Simulation summary

formula & space group & case & theory & result & measured \\
\hline
monoclinic AgCdInPo₃ & Cm, no. 8 & - & DFT-r2SCAN & free path beyond which half of the heat is carried at 300 K by the Boltzmann equation in r2SCAN 29.2 nm; share of the heat-carrying phonons' scattering that is by four-phonon collisions at 300 K by the Boltzmann equation in r2SCAN 39.0 % & - \\
scheelite-type NaLaW₂O₈ & I4̄, no. 82 & - & DFT-HSE06 & formation energy -2.56 eV per atom & - \\
cubic Bi₁₂O₁₆(AsO₄) & I23, no. 197 & - & r2SCAN, intrinsic part, bands filled at 300 K & spin Hall conductivity in r2SCAN with the spin along its own flow 6 ħ/e S/cm; spin Hall conductivity in r2SCAN 69 ħ/e S/cm & - \\
monoclinic Ta₄C₃ & C2/m, no. 12 & - & DFT-r2SCAN & formation energy -0.69 eV per atom & - \\
orthorhombic LiLa₄CuO₈ & Cmmm, no. 65 & - & DFT-r2SCAN & strength of the strongest infrared line 2302 km/mol per formula unit; strength per volume of all the infrared lines 61.80 km/mol per Å³; share of the strongest infrared line in the strength of all 20 %; highest vibration at Γ, without the longitudinal shift 701 cm⁻¹ & La2Li0.5Cu0.5O4 (alloy, I4/mmm): highest zone-centre phonon 710 cm⁻¹ (infrared transmission of powder in KBr) \\
orthorhombic Lu₂TiO₅ & Ama2, no. 40 & (001) facet & DFT-r2SCAN & surface energy 0.94 J/m² & - \\
Bi2Ti2O7 & Fd-3m & - & DFT-HSE06 & calculated band gap 3.92 eV & band gap 3.0 eV \\
monoclinic TbMoO₄Cl & C2/m, no. 12 & - & BSE on r2SCAN & linear dichroism of the Cl K edge 0.07 Mb; depth of the Cl K edge's first peak under the conduction band by the Bethe-Salpeter equation -3.0 eV & - \\
hexagonal Ba₁₀Ge₇O₃ & P6̄m2, no. 187 & - & Meep, on r2SCAN+rVV10 & wire-grid extinction ratio at 248 nm 24.7 dB; wire-grid transmittance at 248 nm 44 % & - \\
orthopyroxene MgGeO₃ & - & - & DFT-r2SCAN & net magnetic moment 0.00 μB per atom & - \\
orthorhombic LaCu₂Ga₅ & Immm, no. 71 & (121) facet & DFT-r2SCAN & work function 4.12 eV & - \\
cubic Sc₃AlO & Pm3̄m, no. 221 & - & linear response in r2SCAN & electron-phonon coupling λ 0.41 & - \\